First-principles data

InAl2As3 (space group P3m1, #156) by DFT (PBEsol) => calculated Eg (direct) 0.790 eV
SnPtS2Se2 (space group P2/m, #10) by hybrid DFT (HSE06) => calculated Eg (direct) 1.165 eV
BeZnO2 (space group P3m1, #156) by HSE06@PBE => calculated Eg (direct) 3.978 eV
BeO (space group P42/mnm, #136) by GW (G0W0 from PBE) => calculated Eg (direct) 9.999 eV; vs experimental value: BeO (wurtzite, P63mc): band gap 10.6 eV
rock-salt TlCl (space group Fm-3m) by revPBE => calculated Eg (direct) 2.400 eV; vs experimental value: TlCl (CsCl structure, Pm-3m): smallest direct gap 3.41 eV (4.2 K, X6+ to X6-)
InGaN2 (space group P3m1, #156) by GW (G0W0 from PBE) => calculated Eg (direct) 0.916 eV; vs experimental value: In0.5Ga0.5N (alloy, wurtzite, P63mc): band gap 1.75 eV (film, 295 K, optical absorption)
Cd5HgS5Se (space group P3m1, #156), at 0.5 GPa by PBEsol0 => calculated Eg (direct) 1.912 eV
Li2Ge2O5 (space group Ccc2, #37), in the unit cell of Li2Si2O5 by HSE06@PBE => calculated Eg (direct) 5.624 eV
AlB3Sb4 (space group Amm2, #38) by rVV10 (remark: doubtful: the gap is so narrow that the bands may be crossed or inverted) => calculated Eg (direct) 0.296 eV
InS (space group P-6m2, #187), under biaxial strain of +3% in the (0001) plane by B3PW91 => calculated Eg (direct) 1.298 eV; vs experimental value: unstrained InS (β, orthorhombic): smallest direct gap 2.58 eV
SrGa2Se4 (space group Cccm, #66), under biaxial strain of -1.2% in the (010) plane by DFT (PBEsol) => calculated Eg (direct) 1.769 eV
S (space group P3121, #152), under biaxial strain of +1.5% in the (0001) plane by HSE06@PBE => calculated Eg (direct) 3.247 eV